First-principles data

Crystal, Symmetry, Case, Theory, Remark, Result, experimental value
YLu3B4, Cm, -, WC, doubtful: it includes the strain energy of another functional's geometry, formation energy referenced to the Cmcm phases of YB and LuB 4.590 meV atom⁻¹, -
CoNi, Pm-3m, -, r²SCAN, -, formation energy per atom 0.12 eV atom⁻¹, -
Cs2PdClBr3, Amm2, -, BLYP, doubtful, average electron effective mass 1.66 mₑ, -
Mg2TaO3, P-3m1, -, r²SCAN, -, electronic density of states near the Fermi level (within about 0.4 eV) 0.129 states/eV per atom; Hill-averaged shear modulus GH 124.0 GPa; VRH Young's modulus 310.7 GPa; highest Gamma-point phonon wavenumber of the calculated cell 684.1 cm⁻¹; Poisson's ratio νH in the Hill approximation 0.253; aggregate compressional wave velocity VP 6.887 km/s, -
monoclinic Li2MgGeS2Se2, "C2, No. 5", -, LDA, -, calculated smallest valence-to-conduction band gap at the same k-point 2.083 eV, -
orthorhombic GaAl2N3, "Immm, No. 71", -, r²SCAN, -, calculated smallest valence-to-conduction band gap at the same k-point 3.596 eV, "GaAl2N3 (alloy, P63mc): band gap = 4.87 eV (film, optical transmittance and reflectance)"
cubic NiPt3Si8, "Pm-3m, No. 221", -, PBEsol+DMFT, -, calculated energy band gap 0.00 eV, -
dolomite-type BaB2SnO6, -, -0.5% biaxial strain in the (0001) plane, PBEsol, without LO-TO splitting, highest Γ-point phonon frequency 1227 cm⁻¹, -